Calculated properties

When ordered Hf0.25Zr0.25Ti0.5O2 [P2, No. 3] ((1,1) superlattice) is calculated with LDA, the calculated band gap Eg is 2.71 eV.

We ran PBE+D3(BJ) on an atomically thin sheet of PtTe2 (two monolayers in the same orientation, tellurium above tellurium) and found that its lattice parameter along the a axis is 3.975 angstrom, its avg. NN distance rNN is 2.690 angstrom, its height difference Δz between the highest and lowest atoms is 9.395 angstrom and its interlayer separation d (center to center) is 6.585 angstrom.

We ran GGA-PBEsol on PrTaTe [P4/nmm] and found that its max. atomic spin moment ms is 1.953 Bohr magnetons, its mean density of states in a window of roughly ±0.4 eV centred on EF is 2.958 states/eV per atom and its spin polarisation near the Fermi level is 70.04 %.

We ran LDA on ordered In0.5Al0.5Sb0.25As0.25P0.5 [Pmm2, No. 25] ((1,1) superlattice) and found that its E_form is -0.30 eV/atom.

We ran PBE+D3(BJ) on TiMoSe4 [P-6m2, No. 187] and found that its D_calc is 6.269 g/cm³, its avg. NN distance rNN is 2.540 angstrom, its lattice parameter along the a axis is 3.356 angstrom, its c-axis lattice parameter is 12.49 angstrom and its mean nearest-neighbour (NN) distance of selenium for a coordination number of 3 is 2.540 angstrom.

When ordered AlAs0.5P0.5 [R3m, No. 160] ((2,2) superlattice) is calculated with SevenNet-0 (machine-learned potential), the θD from the mean sound velocity is 407.1 K.

We ran PBE+D3 on an atomically thin sheet of SbGaSe2S (bilayer, 180° twist, Se on top of Sb) (remark: doubtful: it includes the strain energy of another functional's geometry) and found that its adhesion energy between the two layers is 0.300 J/m2.

We ran GFN1-xTB (tight binding) on WSeS [R3m, No. 160] ((2,2) superlattice) and found that its calculated band gap Eg is 1.43 eV. Measurements on WSeS (P3m1) find an optical gap of 1.89 eV (film, 1 layer, 4 K, reflectance contrast and photoluminescence).

We ran PET-OMat-S (machine-learned potential) on ordered CsI0.5Br0.5 [Pmmm, No. 47] ((3,3) superlattice) and found that its average volume per atom is 46.9 Å³ per atom.

When diamond-cubic Ge [Fd-3m, No. 227] is calculated with SevenNet-0 (machine-learned potential), the GH is 11.52 GPa, the modulus of elasticity (Hill average) is 31.75 GPa, the elastic stiffness c11 is 61.07 GPa, the elastic stiffness c12 is 34.16 GPa and the elastic stiffness c44 is 10.39 GPa. Experimentally, it has a shear modulus of 55.3 GPa, a Young's modulus of 130.3 GPa (cubic, 298 K), a C11 of 128.9 GPa (single crystal, 298 K), a C12 of 48.3 GPa (single crystal, 298 K) and a C44 of 67.1 GPa (single crystal, 298 K).

When MnFe2Co [P-6m2, No. 187] is calculated with MEAM (force field), the average volume per atom is 11.7 Å³ per atom.

When TiMoS4 [P-6m2, No. 187] is calculated with LDA (remark: doubtful: it includes the strain energy of another functional's geometry), the E_form is -1.19 eV/atom.

We ran HSE06@PBE on an atomically thin sheet of GaSe (180°-twisted bilayer, Se-on-Se stacking) and found that its calculated Eg (direct) is 2.498 eV.

We ran GGA-PBEsol on half-Heusler TiNiGe [F-43m] and found that its average volume per atom is 14.6 Å³ per atom.

When Mn2Fe2Pt2CoNi [Pm, No. 6] ((1,1) superlattice) is calculated with LAK (remark: doubtful: it includes the strain energy of another functional's geometry), the E_form is -0.04 eV/atom.

When ordered PtS0.75SeTe0.25 [P3m1, No. 156] is calculated with vdW-DF, the mean density of states in a window of roughly ±0.4 eV centred on EF is 0.561 states/eV per atom.